HSE06+D3 predicts that hexagonal Te2Se (#186) (+1.5% uniaxial strain along [0001]) has a lattice parameter a of 4.034 Å, a cell parameter along the c axis of 12.99 Å, a calculated density of 6.060 g/cm3, a mean nearest-neighbour (NN) spacing of 2.870 Å, a minimum first-shell distance around Se of 2.816 Å and a first-shell Se bond distance (max.) of 2.816 Å.
Experiment gives In2Si2O7 (C2/m) a = 6.626, b = 8.604, c = 4.707 Å (single crystal, 300 K, single-crystal X-ray diffraction, on the paper's own axes). Experiment gives unstrained In2Si2O7 (C2/m) a density of 5112 kg/m³. HSE06 gives monoclinic indium pyrosilicate (#12) (-1.5% biaxial strain in the (010) plane) a lattice parameter a of 6.538 Å, a b-axis lattice constant of 8.793 Å, a cell parameter along the c axis of 4.647 Å, a calculated density of 5.073 g/cm3, a mean nearest-neighbour (NN) spacing of 1.710 Å and a minimum first-shell distance around Si of 1.602 Å.
HSE06 predicts that Ga4AlAs2Sb3 (Imm2) (-1% biaxial strain in the (100) plane) has a lattice parameter a of 4.238 Å, a b-axis lattice constant of 20.82 Å, a cell parameter along the c axis of 5.894 Å, a calculated density of 5.242 g/cm3, a mean nearest-neighbour (NN) spacing of 2.513 Å and a minimum first-shell distance around As of 2.447 Å.
r2SCAN predicts that monoclinic Ni2Fe3Mo5 (#8) (at 10 GPa) has a lattice parameter a of 10.07 Å, a b-axis lattice constant of 2.509 Å, a cell parameter along the c axis of 10.35 Å, a calculated density of 9.744 g/cm3, a mean nearest-neighbour (NN) spacing of 2.490 Å and a mean distance d_avg of the 12 nearest atoms from the Fe site of 2.634 Å.
Measurements on Ni2GeO4 (Fd-3m) find a = 8.2 Å (spinel). r2SCAN gives cubic nickel orthogermanate (#227) a lattice parameter a of 8.222 Å, a calculated density of 6.071 g/cm3 and a mean nearest-neighbour (NN) spacing of 1.860 Å.
r2SCAN predicts that tetragonal CoRhSr2Si2 (#115) (+2.4% biaxial strain in the (001) plane) has a lattice parameter a of 4.080 Å, a cell parameter along the c axis of 8.826 Å, a calculated density of 4.444 g/cm3, a mean nearest-neighbour (NN) spacing of 2.646 Å, a minimum first-shell distance around Sr of 3.250 Å and a first-shell Sr bond distance (max.) of 3.345 Å.
Experiment gives unstrained RhIn (Pm-3m) a = 3.196 Å. r2SCAN gives CsCl-type RhIn (Pm-3m) (+1% uniaxial strain along [111]) a lattice parameter a of 3.214 Å, a calculated density of 10.89 g/cm3, a mean nearest-neighbour (NN) spacing of 2.775 Å, a minimum first-shell distance around Rh of 2.775 Å, a first-shell Rh bond distance (max.) of 2.807 Å and an average lateral strain of -0.293 %.
r2SCAN predicts that rhombohedral ordered Ga0.75Al0.25P0.25Sb0.75 (#160) (+0.5% biaxial strain in the (0001) plane) has a lattice parameter a of 4.257 Å, a cell parameter along the c axis of 41.31 Å, a calculated density of 4.859 g/cm3, a mean nearest-neighbour (NN) spacing of 2.551 Å, a minimum first-shell distance around Al of 2.364 Å and a first-shell Al bond distance (max.) of 2.636 Å.
HSE06 predicts that tetragonal Zn4O3S (#121) (-0.8% uniaxial strain along [110]) has a lattice parameter a of 4.796 Å, a cell parameter along the c axis of 9.503 Å, a calculated density of 5.191 g/cm3, a mean nearest-neighbour (NN) spacing of 2.035 Å, a minimum first-shell distance around O of 1.993 Å and a first-shell O bond distance (max.) of 2.021 Å.
In the lab, AuCl3 (P21/c) shows a = 6.57, b = 11.04, c = 6.44 Å (X-ray cell quoted from Acta Cryst. 11, on the paper's own axes) and a density of 4.7 g/cm³. rev-vdW-DF2 gives AuCl3 (P21/c) a lattice parameter a of 6.423 Å, a b-axis lattice constant of 10.96 Å, a cell parameter along the c axis of 6.439 Å, a calculated density of 4.858 g/cm3, a mean nearest-neighbour (NN) spacing of 2.301 Å and a lattice angle β of the conventional cell of 113.9 degrees.
PBEsol predicts that trigonal ordered CdS0.5Se0.25Te0.25 (#156) (-3% uniaxial strain along [0001]) has a lattice parameter a of 4.315 Å, a cell parameter along the c axis of 13.56 Å, a calculated density of 5.469 g/cm3, a mean nearest-neighbour (NN) spacing of 2.570 Å, a minimum first-shell distance around Cd of 2.514 Å and a first-shell Cd bond distance (max.) of 2.786 Å.
PBEsol gives triclinic HgAg2GeSOTe2 (#1) (-0.5% biaxial strain in the (001) plane) a lattice parameter a of 5.168 Å, a b-axis lattice constant of 5.919 Å, a cell parameter along the c axis of 6.916 Å, a calculated density of 7.138 g/cm3, a mean nearest-neighbour (NN) spacing of 2.291 Å and a minimum first-shell distance around Ag of 2.430 Å.
r2SCAN gives cubic SnAu6Sr2 (#225) a lattice parameter a of 9.512 Å, a calculated density of 11.39 g/cm3 and a mean nearest-neighbour (NN) spacing of 2.866 Å.
PBEsol gives In4Bi3Sb (I4mm) a lattice parameter a of 6.878 Å, a cell parameter along the c axis of 9.759 Å, a calculated density of 8.691 g/cm3 and a mean nearest-neighbour (NN) spacing of 3.063 Å.
r2SCAN gives rhombohedral Al7PAs6 (#160) (-1% biaxial strain in the (0001) plane) a lattice parameter a of 3.952 Å, a cell parameter along the c axis of 68.81 Å, a calculated density of 3.583 g/cm3, a mean nearest-neighbour (NN) spacing of 2.423 Å, a minimum first-shell distance around Al of 2.371 Å and a first-shell Al bond distance (max.) of 2.456 Å.
Experiment gives unstrained Cu2CoSnS4 (tetragonal, I-42m) a density of 4.56 g/cm³ (calculated from lattice parameters, X-ray). PBEsol predicts that Cu2CoSnS4 (Fmm2) (-3% uniaxial strain along [010]) has a lattice parameter a of 7.532 Å, a b-axis lattice constant of 7.334 Å, a cell parameter along the c axis of 10.68 Å, a calculated density of 4.875 g/cm3, a mean nearest-neighbour (NN) spacing of 2.245 Å and a minimum first-shell distance around S of 2.198 Å.
r2SCAN+D3(BJ) gives monoclinic C2H7ClN4O5 (#14) a lattice parameter a of 8.029 Å, a cell parameter along the c axis of 9.521 Å, a calculated density of 1.922 g/cm3, a mean nearest-neighbour (NN) spacing of 1.167 Å, a lattice angle β of the conventional cell of 106.2 degrees and a minimum first-shell distance around H of 1.009 Å.
HSE06 predicts that orthorhombic ordered MgSb0.5As1.5 (#36) (at 0.5 GPa) has a lattice parameter a of 12.83 Å, a b-axis lattice constant of 7.356 Å, a cell parameter along the c axis of 6.930 Å, a calculated density of 4.013 g/cm3, a mean nearest-neighbour (NN) spacing of 2.569 Å and a minimum first-shell distance around Sb of 2.536 Å.
When Pt3Rb2S4 (Fmmm) is measured, a = 6.39, b = 10.84, c = 13.3 Å (diffraction, on the paper's own axes). PBEsol predicts that orthorhombic Pt3Rb2S4 (#69) (-1% biaxial strain in the (001) plane) has a lattice parameter a of 6.318 Å, a b-axis lattice constant of 10.74 Å, a cell parameter along the c axis of 12.97 Å, a calculated density of 6.675 g/cm3, a mean nearest-neighbour (NN) spacing of 2.604 Å and a minimum first-shell distance around Rb of 3.533 Å.
r2SCAN predicts that monoclinic MoV2O8 (#12) (at 2 GPa) has a lattice parameter a of 19.12 Å, a b-axis lattice constant of 3.699 Å, a cell parameter along the c axis of 3.836 Å, a calculated density of 3.987 g/cm3, a mean nearest-neighbour (NN) spacing of 1.757 Å and a minimum first-shell distance around Mo of 1.849 Å.
r2SCAN+D3(BJ) predicts that monoclinic MoSeTe (#6) (-1.5% biaxial strain in the (001) plane) has a lattice parameter a of 5.984 Å, a b-axis lattice constant of 3.340 Å, a cell parameter along the c axis of 13.81 Å, a calculated density of 7.283 g/cm3, a mean nearest-neighbour (NN) spacing of 2.617 Å and a minimum first-shell distance around Mo of 2.514 Å.
r2SCAN gives orthorhombic RuIr3O8 (#71) a lattice parameter a of 6.297 Å, a b-axis lattice constant of 6.342 Å, a cell parameter along the c axis of 6.344 Å, a calculated density of 10.56 g/cm3, a mean nearest-neighbour (NN) spacing of 1.953 Å and a minimum first-shell distance around Ru of 1.947 Å.
r2SCAN predicts that monoclinic Al7Ni2Nb2Ta (#8) (-1.5% uniaxial strain along [010]) has a lattice parameter a of 13.56 Å, a b-axis lattice constant of 5.313 Å, a cell parameter along the c axis of 4.964 Å, a calculated density of 6.269 g/cm3, a mean nearest-neighbour (NN) spacing of 2.632 Å and a minimum first-shell distance around Al of 2.594 Å.
r2SCAN predicts that orthorhombic barium platinate (#63) has a lattice parameter a of 3.276 Å, a b-axis lattice constant of 10.81 Å, a cell parameter along the c axis of 7.774 Å, a calculated density of 9.172 g/cm3 and a mean nearest-neighbour (NN) spacing of 2.177 Å.
r2SCAN gives BaScSiF (P4/nmm) a lattice parameter a of 4.648 Å, a cell parameter along the c axis of 9.317 Å, a calculated density of 3.785 g/cm3 and a mean nearest-neighbour (NN) spacing of 2.697 Å.
HSE06 predicts that tetragonal ordered Cd0.8Zn0.2Se (#82) (-1.2% biaxial strain in the (001) plane) has a lattice parameter a of 9.451 Å, a cell parameter along the c axis of 6.154 Å, a calculated density of 5.497 g/cm3, a mean nearest-neighbour (NN) spacing of 2.560 Å, a minimum first-shell distance around Zn of 2.473 Å and a first-shell Zn bond distance (max.) of 2.473 Å.
HSE06 predicts that trigonal ordered Si0.5Sn0.5 (#164) (-2% uniaxial strain along [11-20]) has a lattice parameter a of 4.235 Å, a cell parameter along the c axis of 13.92 Å, a calculated density of 4.569 g/cm3, a mean nearest-neighbour (NN) spacing of 2.519 Å, a minimum first-shell distance around Si of 2.339 Å and a first-shell Si bond distance (max.) of 2.611 Å.
r2SCAN gives rhombohedral CdPb3Te4 (#166) a lattice parameter a of 4.540 Å, a cell parameter along the c axis of 44.45 Å, a calculated density of 7.814 g/cm3 and a mean nearest-neighbour (NN) spacing of 3.187 Å.
HSE06 gives tetragonal ordered Si0.5Ge0.5S2 (#82) a lattice parameter a of 5.645 Å, a cell parameter along the c axis of 8.828 Å, a calculated density of 2.703 g/cm3, a mean nearest-neighbour (NN) spacing of 2.144 Å, a minimum first-shell distance around Si of 2.127 Å and a first-shell Si bond distance (max.) of 2.127 Å.
r2SCAN predicts that trigonal YSr2O3 (#164) (P-3m1 order with 33% unlike pairs) has a lattice parameter a of 3.526 Å, a cell parameter along the c axis of 8.789 Å, a calculated density of 5.479 g/cm3 and a mean nearest-neighbour (NN) spacing of 2.458 Å.
In experiments on Ba2Bi2O5 (P21/c), a = 7.341, b = 7.579, c = 6.072 Å (synchrotron X-ray and neutron powder diffraction, on the paper's own axes). r2SCAN predicts that Ba2Bi2O5 (P21/c) (+0.75% uniaxial strain along [010]) has a lattice parameter a of 7.399 Å, a b-axis lattice constant of 7.598 Å, a cell parameter along the c axis of 6.131 Å, a calculated density of 7.569 g/cm3, a mean nearest-neighbour (NN) spacing of 2.215 Å and a minimum first-shell distance around Ba of 2.590 Å.
When unstrained Ni3Al (L12, Pm-3m) is measured, a = 3.56 Å (no ternary addition). When unstrained Ni3Al (Pm-3m) is measured, the density is 7.5 g/cm³. PBEsol gives γ′-trinickel aluminide (-1.6% uniaxial strain along [111]) a lattice parameter a of 3.509 Å, a calculated density of 7.806 g/cm3, a mean nearest-neighbour (NN) spacing of 2.465 Å, a minimum first-shell distance around Ni of 2.465 Å, a first-shell Ni bond distance (max.) of 2.497 Å and an average lateral strain of 0.362 %.